- Bi4Te3Se3 [Cm, no. 8]: r2SCAN+rVV10 volume 32.1 Å³ per atom
- ZnTi3N [Pm-3m, no. 221]: r2SCAN volume 13.6 Å³ per atom
- TlPdEr [P-62m, no. 189]: r2SCAN volume 21.5 Å³ per atom [expt.: volume 21.24 Å³/atom (diffraction)]
- CuSr15Ge16O48 [I4mm, no. 107]: r2SCAN volume 11.0 Å³ per atom
- HgRu2Y3 [P4/mmm, no. 123]: r2SCAN volume 21.5 Å³ per atom
- Ca2SrO3 [P-3m1, no. 164]: r2SCAN+rVV10 volume 14.7 Å³ per atom
- Cu2Rh [P-3m1, no. 164]: r2SCAN volume 12.4 Å³ per atom
- Ga2Ca3P4 [C2/c, no. 15]: r2SCAN+rVV10 volume 22.0 Å³ per atom